Simulation summary

Calculations on Hg4SSeTe2 (R3m, #160) with Stillinger-Weber (force field) (remark: without LO-TO splitting) yield a highest phonon wavenumber at q = 0 (without LO–TO splitting) of 324 cm-1.
With LDA, we obtain for InAg3 (P-3m1, #164) (under biaxial strain of -2.4% in the (0001) plane) (remark: without LO-TO splitting) a highest phonon wavenumber at q = 0 (without LO–TO splitting) of 191 cm-1.
Calculations on ZnTi4GeC2 (P-6m2, #187) with PET-OMat-S (machine-learned potential) (remark: without LO-TO splitting) yield a highest phonon wavenumber at q = 0 (without LO–TO splitting) of 636 cm-1.
Calculations on CuAu-ordered copper indium sulfide with PBE (remark: without LO-TO splitting) yield a highest phonon wavenumber at q = 0 (without LO–TO splitting) of 288 cm-1. When CuInS2 (I-42d) is measured, the highest zone-centre phonon is 328 cm⁻¹ (infrared spectroscopy).
Calculations on wurtzite CdSe (P63mc) with PBEsol+D3(BJ) (remark: without LO-TO splitting) yield a highest phonon wavenumber at q = 0 (without LO–TO splitting) of 196 cm-1.
Calculations on Mg4ZrSiO8 (C2/m) with SevenNet-l3i5 (machine-learned potential) (remark: without LO-TO splitting) yield a highest phonon wavenumber at q = 0 (without LO–TO splitting) of 700 cm-1.
With MACE-MPA-0 (machine-learned potential), we obtain for titanium nitride (TiN) (constrained to the ScN lattice) (remark: without LO-TO splitting) a highest phonon wavenumber at q = 0 (without LO–TO splitting) of 260 cm-1.
With MACE-MPA-0 (machine-learned potential), we obtain for Pt3NiSi4 (I4mm, #107) (remark: without LO-TO splitting) a highest phonon wavenumber at q = 0 (without LO–TO splitting) of 372 cm-1.
Calculations on L10 CuNi (P4/mmm, #123) with LDA (remark: without LO-TO splitting) yield a highest phonon wavenumber at q = 0 (without LO–TO splitting) of 300 cm-1.
Calculations on CuPt-ordered In0.5Ga0.5Sb (at 4 GPa) with LDA (remark: without LO-TO splitting) yield a highest phonon wavenumber at q = 0 (without LO–TO splitting) of 236 cm-1.
With PET-MAD-S 1.6 (machine-learned potential), we obtain for fluorite-type cobalt disilicide (Fm-3m, #225) (remark: without LO-TO splitting) a highest phonon wavenumber at q = 0 (without LO–TO splitting) of 305 cm-1.
With GFN1-xTB (tight binding), we obtain for Zr2SSe3 (P3m1) (remark: doubtful: it relaxed to a cell whose proportions differ from the given one's by over 8%; without LO-TO splitting) a highest phonon wavenumber at q = 0 (without LO–TO splitting) of 289 cm-1.
Calculations on FeCoN2 (P-4m2, #115) ((001) plane strained biaxially by +2.4%, remaining dimensions unchanged) with PBEsol (remark: without LO-TO splitting) yield a highest phonon wavenumber at q = 0 (without LO–TO splitting) of 632 cm-1.
Calculations on Cu2MgSe2 (P-4m2, #115) with PBEsol (remark: without LO-TO splitting) yield a highest phonon wavenumber at q = 0 (without LO–TO splitting) of 287 cm-1.
Calculations on In4PAsSb2 (I-4, #82) with PET-OMat-S (machine-learned potential) (remark: without LO-TO splitting) yield a highest phonon wavenumber at q = 0 (without LO–TO splitting) of 282 cm-1.
With PET-OMat-S (machine-learned potential), we obtain for ScBN2 (P-3m1, #164) (remark: without LO-TO splitting) a highest phonon wavenumber at q = 0 (without LO–TO splitting) of 746 cm-1.
Calculations on TiSi2O6 (C2, #5) with r²SCAN (remark: without LO-TO splitting) yield a highest phonon wavenumber at q = 0 (without LO–TO splitting) of 1109 cm-1.
Calculations on Pt2ZrTaTe8 (P2/m, #10) with PET-MAD-S 1.6 (machine-learned potential) (remark: doubtful: it relaxed to a cell whose proportions differ from the given one's by over 8%; without LO-TO splitting) yield a highest phonon wavenumber at q = 0 (without LO–TO splitting) of 190 cm-1.
Calculations on rock-salt tin antimonide with PBEsol (remark: without LO-TO splitting) yield a highest phonon wavenumber at q = 0 (without LO–TO splitting) of 83 cm-1.
With PBEsol, we obtain for ZnMg2O3 (I4/mmm, #139) (-1.6% axial strain in the [100] direction) (remark: without LO-TO splitting) a highest phonon wavenumber at q = 0 (without LO–TO splitting) of 555 cm-1.
With LDA, we obtain for TiCuKN2 (P-4m2, #115) (under biaxial strain of +0.5% in the (001) plane) (remark: without LO-TO splitting) a highest phonon wavenumber at q = 0 (without LO–TO splitting) of 554 cm-1.
With PBEsol, we obtain for Mg2SbCl (R3m, #160) (remark: without LO-TO splitting) a highest phonon wavenumber at q = 0 (without LO–TO splitting) of 278 cm-1.
With MACE-MPA-0 (machine-learned potential), we obtain for BiCa4SbO (I4mm, #107) (remark: without LO-TO splitting) a highest phonon wavenumber at q = 0 (without LO–TO splitting) of 291 cm-1.
Calculations on PbAs2Se2Te2 (R-3m, #166) (constrained to the PbAs2S2Te2 lattice) with r²SCAN+rVV10 (remark: without LO-TO splitting) yield a highest phonon wavenumber at q = 0 (without LO–TO splitting) of 223 cm-1.
Calculations on ordered CoGe0.25Si0.75 (R3, #146) with SevenNet-l3i5 (machine-learned potential) (remark: without LO-TO splitting) yield a highest phonon wavenumber at q = 0 (without LO–TO splitting) of 394 cm-1.
With CHGNet 0.3.0+D3(BJ) (machine-learned potential), we obtain for hexagonal potassium bismuthide (P63/mmc, #194) (remark: without LO-TO splitting) a highest phonon wavenumber at q = 0 (without LO–TO splitting) of 122 cm-1.
Calculations on PbSi3Ge4 (P-4m2, #115) with MACE-MPA-0 (machine-learned potential) (remark: without LO-TO splitting) yield a highest phonon wavenumber at q = 0 (without LO–TO splitting) of 305 cm-1.
With PBEsol, we obtain for copper indium diselenide (CuInSe2) (P-4m2, #115) (at 2 GPa) (remark: without LO-TO splitting) a highest phonon wavenumber at q = 0 (without LO–TO splitting) of 217 cm-1. In experiments on CuInSe2 (I-42d) at ambient pressure, the highest zone-centre phonon is 212 cm⁻¹ (unpolarised far-infrared reflectivity).
Calculations on MoTiHf2O8 (Cm, #8) with CHGNet 0.3.0 (machine-learned potential) (remark: without LO-TO splitting) yield a highest phonon wavenumber at q = 0 (without LO–TO splitting) of 780 cm-1.
Calculations on ordered Sn0.5Ge0.25Si0.25 (Pmm2, #25) with PET-MAD-S 1.6 (machine-learned potential) (remark: without LO-TO splitting) yield a highest phonon wavenumber at q = 0 (without LO–TO splitting) of 338 cm-1.
Calculations on α-Zr (P63/mmc) with PBE (remark: without LO-TO splitting) yield a highest phonon wavenumber at q = 0 (without LO–TO splitting) of 150 cm-1.
With GFN1-xTB (tight binding), we obtain for a two-dimensional (2D) nanosheet of gallium phosphide (GaP) (remark: without LO-TO splitting) a highest phonon wavenumber at q = 0 (without LO–TO splitting) of 373 cm-1.